First-principles data

Calculations on MgPtP (space group P-6m2) with optB88-vdW (remark: without LO-TO splitting) yield a top zone-centre optical mode of 335 cm-1.

Calculations on Au4Cr (space group I4/m) with PBEsol+SOC (remark: not the ground state) yield a magnetization M of 0.7 μ_B/atom.

With r²SCAN, we obtain for HfCo2Cu (space group P4/mmm) (in the HfRh2Cu lattice) (remark: without LO-TO splitting) a top zone-centre optical mode of 215 cm-1.

Calculations on AsSeBr (space group P2_1/m) with RPA@r2SCAN yield a formation energy per atom of -0.3 eV/atom.

With r2SCAN+D3(BJ), we obtain for SiP (silicon phosphide) (space group P-3m1) a calculated electronic band gap of 0.6 eV. As measured, SiP (Cmc21) has a band gap of 1.71 eV.

With vdW-DF2, we obtain for BaV2PdO8 (space group P-3) (remark: without LO-TO splitting) a top zone-centre optical mode of 873 cm-1.

With r²SCAN, we obtain for BeInAlTeSe3 (space group P1) a lowest optical phonon frequency at Γ (imaginary shown as negative) of 69.66 cm-1, an average high-frequency dielectric constant of 6.537 and a direction-averaged n(0) of 2.557.

Calculations on ScIn2YN4 (space group R3m) with GGA-PBEsol yield an average volume per atom of 13 Å³/atom.